Relaxed structures from a DFT study of Si on Ti's site in Pb2ZrTiO6 (R3m)

They can include metastable forms and reference structures, such as a clean host or a free molecule. Learned potentials proposed many of the starting structures, and made any amorphous part.

A periodic cell (O36Pb12SiTi5Zr6, charge +4), relaxed in HSE06 with forces of up to 0.21 eV/Å left:
60
Lattice="5.7339 -6.621 -4.7477 -2.867 8.2762 -4.7477 5.7339 6.621 4.7477" pbc="T T T"
O 4.041 2.568 -7.702
O 2.85 0.37 -7.607
Si 2.802 1.962 -6.792
O 2.825 3.249 -5.556
O 5.762 -1.641 -5.269
O 3.11 0.923 -5.306
O 4.419 0.933 -5.272
O 4.24 5.763 -5.319
O 7.049 5.732 -5.204
O 1.337 5.861 -5.215
Pb 5.91 3.458 -4.815
Pb 2.97 8.133 -4.786
Zr 2.807 4.725 -4.096
Zr 5.829 -0.045 -3.774
Zr 8.562 5.194 -3.758
O 4.401 4.149 -2.906
O 1.322 4.163 -2.862
O 2.988 6.61 -2.902
O 4.113 9.144 -2.862
O 7.212 -0.954 -2.776
O 4.17 -0.824 -2.822
O 5.752 1.744 -2.767
O 7.119 4.088 -2.838
O 1.448 8.955 -2.775
Pb 5.978 -3.239 -2.624
O 7.054 8.969 -2.618
Pb 0.28 6.372 -2.523
Pb 2.805 1.527 -2.421
Pb 8.568 1.883 -2.414
Pb 5.18 6.314 -2.44
Ti 2.95 -1.692 -1.548
Ti 5.716 3.197 -1.522
Ti -0.033 3.296 -1.478
Ti 8.586 -1.634 -1.411
Ti 2.794 8.355 -1.444
O 2.701 0.037 -0.584
O 1.401 2.536 -0.572
O 5.738 5.097 -0.637
O 4.404 7.528 -0.63
O 4.184 12.526 -0.559
O 8.452 -0.03 -0.465
O 4.272 2.542 -0.507
O 10.007 2.506 -0.526
O 7.147 2.592 -0.508
O 1.477 7.435 -0.491
O 2.874 9.927 -0.49
Pb 0.252 -0.064 -0.39
Pb 2.749 4.742 -0.089
Pb 8.485 4.788 -0.016
Pb 5.485 9.933 -0.045
Zr 2.945 1.604 0.891
Zr 8.588 1.57 0.923
Zr 5.505 6.558 0.959
O 7.173 5.84 1.806
O 5.697 8.391 1.844
O 2.737 3.351 1.881
O 8.47 3.417 1.925
O 4.335 10.797 1.909
O 4.165 5.7 2.012
Pb 5.867 3.281 2.328
